DFT results

Crystal & Symmetry & Case & Method & Volume [Å³ per atom] & experimental value \\
\hline
Rb₂WO₄ & C2/m, No. 12 & +0.75% (001) biaxial strain & PET-MAD-S 1.6+D3(BJ) (machine-learned potential) & 20 & unstrained Rb2WO4 (C2/m): volume 20.38 Å³/atom (diffraction) \\
AgCd2CCl & P4/mmm & - & DFT (r2SCAN) & 18 & - \\
Fe₂P & Fm3̄m, No. 225 & - & DFT (PBE) & 12 & Fe2P (P-62m): volume 11.42 Å³/atom (85 K, diffraction) \\
LuYNi₄Si₄ & C2/m, No. 12 & +0.75% (001) biaxial strain & DFT (PBE) & 15 & - \\
ThCo₂ & P6/mmm, No. 191 & - & DFT (r2SCAN) & 18 & - \\
HfTiN2 & P4/mmm & - & DFT (PBE) & 11 & - \\
Pb₂SnTiO₆ & P4mm, No. 99 & starting from the monoclinic Cm structure & DFT (PBEsol) & 13 & - \\
CdHgZn₃Te₅ & Cm, No. 8 & ordering with Cm symmetry, 33% of pairs unlike & DFT (PBEsol) & 30 & - \\
Zr2VRu3Si3 & Amm2 & - & DFT (PBE) & 15 & - \\
rock-salt InN & Fm3̄m, No. 225 & - & DFT (r2SCAN) & 13 & InN (P63mc): volume 15.39 Å³/atom (diffraction) \\
Cd6S3Se2Te & P3m1 & +0.75% biaxial strain in the (0001) plane & DFT (PBE) & 29 & - \\
perovskite KMgF₃ & Pm3̄m, No. 221 & - & DFT (r2SCAN) & 13 & volume 12.67 Å³/atom (diffraction) \\